Computed values

compound; symmetry; system; method; remark; ω_max(Γ) [1/cm]; lab value
Ta3W2Co; P4/mmm; same cell size and shape as Ta3W2Mo; HSE06; without LO-TO splitting; 214; -
Ga4Se3S; P63mc; -; SevenNet-0+D3(BJ) (machine-learned potential); without LO-TO splitting; 294; Ga4Se3S (alloy, P-6m2): highest zone-centre phonon 324.9 cm⁻¹ (300 K, Raman scattering)
InAl3P3As; P3m1; -; r2SCAN+D3(BJ); without LO-TO splitting; 463; -
cubic antiperovskite Ca3GeO; Pm-3m; uniaxial strain ε = +1.5% along [001]; PBEsol; without LO-TO splitting; 349; -
TiIn3; I4/mmm; -; MACE-MPA-0 (machine-learned potential); without LO-TO splitting; 160; -
RbMgSbCl6; P312; same cell size and shape as RbMgSbBr6; PBEsol; without LO-TO splitting; 262; -
NiSi2P3; Imm2; uniaxial strain ε = +2% along [100]; r2SCAN; without LO-TO splitting; 512; -
BiSeBr; P21/m; strained +2.25% in shear between [010] and [100]; r2SCAN+D3(BJ); without LO-TO splitting; 183; BiSeBr (Pnma): highest zone-centre phonon 180 cm⁻¹ (film, Raman)
ThSF2; Pmmn; -; r2SCAN; without LO-TO splitting; 416; -
chalcopyrite AgAlS2; -; ε_biax = +2.4% in the (001) plane, all other strains zero; PBEsol; without LO-TO splitting; 405; -
Ni5Al; Cmmm; uniaxial strain ε = -1.5% along [001]; MACE-MPA-0 (machine-learned potential); without LO-TO splitting; 306; -
Cu3SeF2; Immm; -; PBEsol; without LO-TO splitting; 317; -
CsAuS; Cmcm; -; r2SCAN; without LO-TO splitting; 327; -
In3Ga2P2Sb3; R3m; -1% uniaxial strain along [0001]; r2SCAN; without LO-TO splitting; 323; -
Rb5InC2O6F2; Pm; -; r2SCAN; without LO-TO splitting; 1472; -
AlB4N5; R3m; -; PBEsol; without LO-TO splitting; 1246; -
AgAuSn; F-43m; -; AM05; without LO-TO splitting; 153; -
double perovskite Sr2AlNbO6; -; biaxially strained by +1% in the (110) plane; r2SCAN; without LO-TO splitting; 833; -
IrPt2Ag; Pmmm; -; HSE06; without LO-TO splitting; 194; -
Ba4Hf3O10; I4/mmm; at 8 gigapascals; r2SCAN; without LO-TO splitting; 761; -
Mo4S3SeTe4; P3m1; -; r2SCAN+rVV10; without LO-TO splitting; 434; -
GeTe2; Fdd2; -; PET-OMat-S+D3(BJ) (machine-learned potential); without LO-TO splitting; 248; -
Zr2C; P-31m; -; HSE06; without LO-TO splitting; 555; -
RuTe2; Pa-3; -; PET-OMAD-S (machine-learned potential); without LO-TO splitting; 224; highest zone-centre phonon 247 cm⁻¹ (single crystal, 80 K, far-infrared reflectance peak)
MgCdHg2S4; I-42m; -; PBEsol; without LO-TO splitting; 332; -
NbW2; C2/m; -; HSE06; without LO-TO splitting; 266; -
MnFe2Ni3; P4/mmm; -; HSE06; "doubtful: the result may have an error that comes from the set-up or the analysis; without LO-TO splitting"; 282; -
CsPbInCl6; P312; -2.4% uniaxial strain along [11-20]; HSE06; without LO-TO splitting; 262; -
La2Mn2O3Te2; I4/mmm; -; HSE06; without LO-TO splitting; 443; -
Ni6In5Sn; R32; strained +0.75% in shear between [0001] and [1-100]; PET-OMAD-S (machine-learned potential); without LO-TO splitting; 232; -
YSeI; Pmmn; biaxially strained by -2% in the (001) plane; optB88-vdW; without LO-TO splitting; 221; -
Hf2AuCu; P4/mmm; -; PBEsol; without LO-TO splitting; 147; -